DFT results

| crystal | space group | system | experimental value | theory | result |
|---|---|---|---|---|---|
| B2NSb | P3m1 | - | - | GGA-PBEsol | average volume per atom 12 Å³/atom |
| titanium tungsten molybdenum sulfide (TiW2MoS8) | P3m1, #156 | ε_[11-20] = +1.5%, uniaxial | - | PBE+D3(BJ) | average volume per atom 18 Å³/atom |
| lithium calcium phosphide (LiCaP) | P-62m, #189 | under biaxial strain of +1% in the (0001) plane | - | rSCAN | effective mass of electrons 0.38 mₑ |
| In4GaPAs4 | I4mm, #107 | - | - | GGA-PBE | formation energy 0.0 eV per atom |
| anatase TiO2 | - | ε_[001] = -0.75%, uniaxial | unstrained TiO2 (I41/amd): volume 11.17 Å³/atom (diffraction) | GFN1-xTB (tight binding) | average volume per atom 10 Å³/atom |
| MnPS3 | - | 2D sheet, lattice fixed to that of MnPSe3 | - | HSE | computed band-gap energy 2.1 eV |
| iridium nickel silicide (IrNi7Si8) | Cm, #8 | external pressure of 6 GPa | - | GGA-PBEsol | computed band-gap energy 0.0 eV |
| In2SbAs | Cm | R3m order | - | MS2 | average volume per atom 31 Å³/atom |